Computed values

With HSE06, we obtain for Na₂ZnPH(100) surface (No. 11) (thickness t = 6.0 Å) an EA of 1.07 eV.
With r2SCAN+D3(BJ)-ATM, we obtain for La3Ag3In (P-1) a DOS near EF (about ±0.4 eV) of 0.991 states/eV per atom.
Calculations on the V_{Pd}× defect in PdNi₃GeSi₃ (No. 6) (32-atom cell, μi = μi(pure element)) with PBEsol yield a ΔEf of 2.00 eV.
With r2SCAN, we obtain for Pt₄Ag(100) surface (No. 87) (thickness t = 9.4 Å) a DOS near EF (about ±0.2 eV) of 1.358 states/eV per atom.
With N12, we obtain for MgRu₄FeGa₂ (No. 123) (remark: not the ground state) a DOS near EF (about ±0.4 eV) of 0.891 states/eV per atom, a spin polarisation in the vicinity of the Fermi level of 3.60 % and a maximum local spin moment of 2.140 μ_B.
Calculations on the Ta_{V} defect in D022 VPd₃ (site fraction 1/8) with PBEsol (remark: doubtful) yield a DOS near EF (about ±0.4 eV) of 0.815 states/eV per atom, a spin polarisation in the vicinity of the Fermi level of 11.96 %, a net spin magnetization integrated over the cell of 2.239 μ_B and a maximum local spin moment of 0.892 μ_B.
Calculations on D019 MoCo3 (P63/mmc) with WC yield a DOS near EF (about ±0.4 eV) of 0.903 states/eV per atom, a spin polarisation in the vicinity of the Fermi level of -0.91 % and a maximum local spin moment of 0.323 μ_B.
Calculations on BaAg₂GaGe(100) surface (No. 129) (thickness t = 9.1 Å) with r2SCAN yield a surface energy γ of 0.81 J/m².
Calculations on the Si_{Al} defect (9-fold site) in RuAl₃ (No. 136) (site fraction 1/24) with MS2 (remark: doubtful) yield a net spin magnetization integrated over the cell of 0.085 μ_B and a maximum local spin moment of 0.010 μ_B.
With PBEsol, we obtain for Pb₅S₃Se₂(110) surface (No. 139) (thickness t = 12.0 Å) an EA of 3.42 eV.
With vdW-DF3-opt1, we obtain for the (100) surface of KTlS (P21/m) (22.2 Å film) an EA of 2.11 eV.
Calculations on CaCu₃SiGe₃O₁₂ (No. 148) with MACE-MPA-0 (machine-learned potential) yield a G_VRH of 116.5 GPa, a VRH-averaged elastic modulus E of 292.7 GPa, a highest Γ-point phonon frequency of the simulation cell of 639.5 1/cm, a CaCu₃Ge₄O₁₂–CaCu₃Si₄O₁₂ mixing energy (Im3̄ endmembers as reference) of 3.075 meV/atom, a Poisson's ratio (Voigt–Reuss–Hill average) of 0.257 and an aggregate compressional wave velocity VP of 7.835 km/s.
Calculations on Nb8Se3S (I4mm) with r2SCAN yield a DOS near EF (about ±0.4 eV) of 0.559 states/eV per atom.
Calculations on Mg₂AuSn(110) surface (No. 123) (thickness t = 9.2 Å) with PBEsol (remark: doubtful) yield a DOS near EF (about ±0.2 eV) of 0.402 states/eV per atom.
With HISS, we obtain for the (110) surface of HfTiTaPd (P4mm) (11.4 Å film) a calculated Eg of 0.00 eV.
Calculations on the (110) surface of NbW2Mo8 (C2/m) (8.3 Å film) with vdW-DF2 (remark: doubtful: it includes the strain energy of another functional's geometry) yield a surface energy γ of 2.66 J/m².
Calculations on Y₃WHf₃N₈ (No. 166) with OFR2 yield a DOS near EF (about ±0.4 eV) of 0.304 states/eV per atom.
Experiment gives Au2Pb (Fd-3m) a = 7.93 Å (cF24). Calculations on Au2Pb (Fd-3m) with r2SCAN yield a lattice parameter a of 8.045 angstrom.
With PBEsol, we obtain for a (11-20) film of LiSn₃BiTe₅ (≈9-Å-thick layer with the outermost Sn substituted by Pb, indices in the ordered crystal's lattice basis) an ionization potential (IP) of 4.38 eV.
As measured, undoped AgAlSe2 (I-42d) has a band gap of 2.7 eV (powder, diffuse reflectance). Calculations on the Ag_{Se}× defect in silver aluminium selenide (AgAlSe₂) (No. 115) (32-atom supercell) with r2SCAN+D3(BJ)-ATM yield a calculated width of the largest electronic gap close to EF of 0.680 eV and a calculated energy gap between occupied and unoccupied states of 0.322 eV.
Calculations on the (100) surface of CaCuSn (P4/nmm) (8.9 Å film) with r2SCAN yield an avg. NN distance rNN of 2.722 angstrom, a slab thickness d between the centres of the outermost atoms of 7.108 angstrom and a minimum nearest-neighbour distance of 2.566 angstrom.
Calculations on the (100) facet of zirconium ditelluride (ZrTe₂) (No. 12) (thickness t = 9.5 Å) with optB88-vdW yield an electron work function of 4.73 eV.
With r2SCAN, we obtain for the Co_{Ru} defect in B2 ruthenium aluminide (No. 221) (site fraction 1/16) a lattice parameter a of 2.975 angstrom, an average bond length at the dopant site (8 nearest neighbors) of 2.554 angstrom and a per-atom volume change ΔV/V0 of -0.780 %.
Calculations on Y₄PdGa₁₂ (No. 229) with HSE06 yield a DOS near EF (about ±0.4 eV) of 0.218 states/eV per atom.
With PBEsol, we obtain for Sc₂Pt₄AlGe(010) surface (No. 38) (thickness t = 3.5 Å) (remark: doubtful) an electron work function of 3.40 eV.
Calculations on the As_{Si} defect (10-fold site) in Co₂AuSi₄ (No. 166) (site fraction 1/16) with MS2 yield a DOS near EF (about ±0.4 eV) of 0.366 states/eV per atom.
With BEEF-vdW, we obtain for BaNiGe(101) surface (No. 129) (thickness t = 11.3 Å) an electron work function of 3.32 eV.
Calculations on the Si_{Al} defect (next to 1 C and 3 N) in Al₆C₃N₂ (No. 166) (site fraction 1/24) with HSE06 (remark: doubtful) yield a net spin magnetization integrated over the cell of 0.500 μ_B and a maximum local spin moment of 0.017 μ_B.
With r2SCAN, we obtain for Ti₄CrPd₃(110) surface (No. 123) (thickness t = 8.3 Å) (remark: doubtful) a surface energy γ of 1.71 J/m².
With HSE06, we obtain for Cu₂CrS₄ (No. 111) (remark: doubtful: it includes the strain energy of another functional's geometry) an E_f of -0.24 eV atom⁻¹.
With HSE06, we obtain for the (10-10) surface of GdLa2O3 (P-3m1) (9.2 Å film) (remark: doubtful: it includes the strain energy of another functional's geometry) a surface energy γ of 0.97 J/m².
When Al2SiO5 (P-1) is measured, the band gap is 9.4 eV (kyanite, 300 K, normal-incidence specular reflectance). With PBEsol, we obtain for kyanite (Al₂SiO₅) a calculated width of the largest electronic gap close to EF of 5.530 eV and a calculated energy gap between occupied and unoccupied states of 5.530 eV.